Q: What does PET-OMat-S (machine-learned potential) give for NbW4Ge3Si7 in Cm (remark: without LO-TO splitting)?
A: The top optical phonon is 386 cm⁻¹.

Task: estimate the DFT-r2SCAN result for CaIn in #221 (+2% uniaxial strain along [111], other dimensions held).
Answer: density of states within about 0.2 eV of the Fermi level 0.450 states/eV per atom, mean Fermi velocity 9.594 10⁵ m/s, energy relative to the unstrained cell 2.760 meV/atom and uniaxial stress, positive in tension 1.602 GPa

Q: What does DFT-r2SCAN give for V4CN3 in P3m1 (at 4.5 GPa)?
A: The change in volume is -1.948 %.

Q: What does DFT-PBEsol give for MnFe6Pt in #123 (+1% uniaxial strain along [110], other dimensions held)?
A: The mean distance to the nearest neighbour is 2.465 Å, the shortest distance from Mn to its first shell of neighbours is 2.530 Å and the longest distance from Mn to its first shell of neighbours is 2.530 Å.

Task: estimate the DFT-PBEsol result for cesium in #229.
Answer: volume 108.4 Å³ per atom
In experiments on it, the volume is 110.45 Å³/atom (5 K, diffraction).

Q: What does DFT-PBE give for VZrC2 in #166?
A: The resistivity times mean free path, ρλ (in the basal plane) is 13.06 10⁻¹⁶ Ω m² and the resistivity times mean free path, ρλ (along c) is 8.810 10⁻¹⁶ Ω m².

Task: estimate the DFT-PBEsol result for CoCu in #129.
Answer: density of states within about 0.2 eV of the Fermi level 0.895 states/eV per atom, mean Fermi velocity 3.333 10⁵ m/s, spin polarisation near the Fermi level -61.19 %, largest spin moment on one atom 1.479 μB, Drude plasma energy (mean over directions) 6.322 eV and Drude plasma energy (in the basal plane) 6.595 eV

Q: What does r²SCAN+SOC give for Sr3AsBi in #221?
A: The longitudinal speed of sound in a polycrystal is 3.579 km/s, the transverse speed of sound in a polycrystal is 2.147 km/s and the elastic Debye temperature is 206.3 K.

Q: What does DFT-PBEsol give for ordered MgS0.5Se0.5 in #115?
A: The energy of formation is -1.31 eV per atom.

Q: What does SevenNet-l3i5 (machine-learned potential) give for LuVO3 in #221?
A: The volume is 11.5 Å³ per atom.

Task: estimate the PBE+D3(BJ) result for NbMoS4 in #160 (+1.6% uniaxial strain along [1-100]).
Answer: density of states within about 0.2 eV of the Fermi level 0.421 states/eV per atom, energy relative to the unstrained cell 2.305 meV/atom and uniaxial stress, positive in tension 2.893 GPa

Q: What does rSCAN give for ordered InP0.5As0.5 in #8?
A: The volume is 27.0 Å³ per atom.

Q: What does mBJ give for Cd3CoSe2S2 in #38 (spins ferromagnetic)?
A: The largest spin moment on one atom is 2.621 μB.

Task: estimate the DFT-HSE06 result for cuprous oxide in #224 (+2.25% shear strain between [001] and [110]).
Answer: calculated smallest direct gap 1.935 eV
In the lab, unstrained Cu2O (Pn-3m) shows a band gap of 2.17 eV (0 K, direct).

Q: What does PET-OMat-S (machine-learned potential) give for Ru2Co3Si10 in #139?
A: The shear modulus (Hill average) is 57.71 GPa, the Young's modulus (Hill average) is 155.1 GPa, the elastic constant C11 is 219.7 GPa, the elastic constant C12 is 118.5 GPa, the elastic constant C13 is 148.0 GPa and the elastic constant C33 is 225.2 GPa.

Task: estimate the DFT-PBEsol result for MnCoPd3Ni3 in #115.
Answer: net moment 1.07 μB per atom

Q: What does DFT-PBE give for SiGe in P-3m1 (+0.8% biaxial strain in the (11-20) plane)?
A: The energy relative to the unstrained cell is 1.443 meV/atom and the mean in-plane stress, positive in tension is 1.336 GPa.

Q: What does DFT (LDA) give for FeNbSe4 in #10?
A: The net moment is 0.13 μB per atom.

Task: estimate the DFT-PBE result for tricobalt tetrasulfide in #227 (+2.25% biaxial strain in the (001) plane).
Answer: density of states within about 0.4 eV of the Fermi level 0.628 states/eV per atom

Task: estimate the PET-MAD-S 1.6 (machine-learned potential) result for ordered Pt2Ge0.5Si0.5 in #187 (remark: doubtful: it relaxed to a cell whose proportions differ from the given one's by over 8%).
Answer: volume 14.9 Å³ per atom

Q: What does rev-vdW-DF2 give for a two-dimensional (2D) nanosheet of GeSb2Se4 (+2% biaxial strain in its plane)?
A: The energy relative to the unstrained cell is 5.078 meV/atom and the mean in-plane stress, positive in tension is 2.095 N/m.

Q: What does EAM (force field) give for TiAu in #221 (on the lattice of TiPt) (remark: without LO-TO splitting)?
A: The top optical phonon is 214 cm⁻¹.

Q: What does HSE06@PBE give for CdSnAl4O8 in #216?
A: The calculated smallest direct gap is 2.519 eV.

Q: What does SevenNet-l3i5 (machine-learned potential) give for Pd3Au3Sn2 in Pmm2?
A: The shear modulus (Hill average) is 13.51 GPa, the Young's modulus (Hill average) is 38.98 GPa, the Poisson's ratio (Hill average) is 0.443, the longitudinal speed of sound in a polycrystal is 3.156 km/s, the transverse speed of sound in a polycrystal is 1.010 km/s and the elastic Debye temperature is 130.7 K.

Task: estimate the DFT (LDA) result for glaserite-type K1.5Na0.5SeO4 (+1.5% uniaxial strain along [1-100]) (remark: doubtful).
Answer: hole mass (harmonic mean over directions) 4.039 m_e

Q: What does DFT-PBEsol give for α-silicon nitride in #159 (-2.25% biaxial strain in the (0001) plane)?
A: The calculated band gap is 4.92 eV.
Experimentally, unstrained Si3N4 (P31c) has an optical gap of 5.6 eV (powder, diffuse reflectance edge).

Q: What does DFT (LDA) give for bcc titanium (at 6 GPa)?
A: The density of states within about 0.2 eV of the Fermi level is 2.110 states/eV per atom and the mean Fermi velocity is 3.186 10⁵ m/s.

Q: What does PBE+D3(BJ) give for phosphorus in #64 (+1% biaxial strain in the (010) plane)?
A: The volume is 18.0 Å³ per atom.
When unstrained P (Cmce) is measured, the volume is 19.03 Å³/atom (293 K, diffraction).

Task: estimate the revPBE result for a two-dimensional (2D) nanosheet of In6Se5S (+2.4% biaxial strain in its plane) (remark: doubtful).
Answer: ionization potential 5.83 eV

Task: estimate the DFT-PBE result for Mn3Zn2Al in P4/mmm.
Answer: net moment 1.39 μB per atom

Q: What does DFT-PBEsol give for TaVN2 in P-6m2 (remark: without LO-TO splitting)?
A: The top optical phonon is 652 cm⁻¹.

Task: estimate the DFT-PBE result for RhNiCu in I4mm.
Answer: density 9.923 g/cm³, mean distance to the nearest neighbour 2.547 Å, lattice constant a 2.651 Å, lattice constant c 10.72 Å and mean distance from the Rh site to its 12 nearest neighbours 2.628 Å